Simulation summary

Pd5Se8 (space group I-4m2), neutral Pd-on-Se antisite (3-fold site), 26-atom cell
functional: OFR2
density of states within about 0.4 eV of the Fermi level: 0.465 states/eV per atom

Ba2PtAl (space group R3m, #160), (11-20) facet, 4.4 Å slab
functional: HSEsol
remark: doubtful
density of states within about 0.2 eV of the Fermi level: 0.381 states/eV per atom

Nb2PtGa3 (space group P63/mmc, #194), (10-10) facet, 13.4 Å slab
functional: PBEsol
surface energy: 1.83 J/m2

SrTiVO5 (space group C2/c, #15), neutral Ti antisite on the vanadium site, 32-atom supercell, referenced to the pure elements
functional: HSE06
remark: doubtful: it includes the strain energy of another functional's geometry
formation energy: -1.79 eV

Co3In2O8 (space group C2/m), (110) surface, 14.8 Å film
functional: r²SCAN+rVV10
remark: doubtful: it includes the strain energy of another functional's geometry
surface energy: 1.64 J/m2

NbW3Mo8 (space group Cmmm), V substituting for Mo (next to 6 Mo and 2 Nb), 12.5% V
functional: HSE06
density of states within about 0.4 eV of the Fermi level: 0.399 states/eV per atom

TiCoPtGa (space group I-4m2)
functional: PBEsol
formation energy: -0.70 eV/atom

CoPS (space group P21/c)
functional: LDA
volume: 12.8 Å³/atom

BaCo2P2O8 (space group R-3, #148), neutral P antisite on the Co site, periodic cell with 52 atoms
functional: HSE06
theoretical gap between filled and empty levels: 2.008 eV
net spin moment of the cell: 20 μB
largest spin moment on one atom: 2.680 μB

PbGeI4 (space group C2/m, #12)
functional: LDA
remark: doubtful: it includes the strain energy of another functional's geometry
formation energy: -0.79 eV/atom

YZr2Zn9 (space group C2/m)
functional: BLYP
density of states within about 0.4 eV of the Fermi level: 0.683 states/eV per atom

spinel manganese dioxide, (001) facet, 4.0 Å slab
functional: HSE06
remark: not the ground state
electron affinity: 5.23 eV
expt.: MnO2 (β, P42/mnm): electron affinity = 5.29 eV (pyrolytic, n-type, high vacuum after heat treatment)

YCuOSe (space group P4/nmm, #129), (100) facet, 9.6 Å slab
functional: r²SCAN+D3(BJ)-ATM
theoretical smallest direct gap: 1.226 eV
expt.: bulk YCuOSe (tetragonal layered LaCuOS-type, P4/nmm): band gap = 2.58 eV (powder, diffuse reflectance)

AlSnS2 (space group I4/mcm, #140)
functional: r²SCAN+SOC
theoretical band gap: 0.00 eV

Sc2Se (space group P-3m1), I substituting for Se, 1 in 9
functional: r²SCAN+SOC
remark: doubtful: it includes the strain energy of another functional's geometry
substitution energy: 2.35 eV

Ti2SnN (space group P63/mmc, #194)
functional: PBEsol
bulk modulus: 146 GPa

Cd3HgSe2S2 (space group Amm2)
functional: PBEsol
formation energy: -0.48 eV/atom

LaLuNb2O8 (space group P2, #3), neutral interstitial Li atom, periodic cell with 24 atoms
functional: r²SCAN+D3(BJ)-ATM
net spin moment of the cell: 1 μB
largest spin moment on one atom: 0.192 μB

Pt5Au4 (space group I4/mmm), neutral Pt-on-Au antisite, 27-atom cell
functional: r2SCAN
mean outward shift of the defect site's first shell of neighbours: -0.013 Å
largest shift of a host atom: 0.022 Å

Nb3SnS6 (space group P6322), neutral S-on-Sn antisite, 40-atom cell
functional: HSE06
density of states within about 0.4 eV of the Fermi level: 0.345 states/eV per atom

Rb2Mn3S4 (space group C2/m, #12), neutral Rb interstitial, 36-atom supercell, referenced to the pure elements
functional: mBEEF
remark: not the ground state; doubtful: it includes the strain energy of another functional's geometry
formation energy: 2.36 eV

ordered In0.5Ga0.5Te (space group P-3m1, #164), 2D slab, layer number N = 1
functional: r²SCAN+D3(BJ)
remark: doubtful
ionization potential: 5.66 eV

W5MoN6 (space group P3m1, #156)
functional: LDA
density of states within about 0.4 eV of the Fermi level: 0.663 states/eV per atom

NbNi3 (space group P63/mmc, #194)
functional: MS-PBEl
remark: doubtful: it includes the strain energy of another functional's geometry
formation energy: -0.29 eV/atom
expt.: NbNi3 (Pmmn): formation enthalpy = -130 kJ/mol (give or take 0.049, by calorimetry)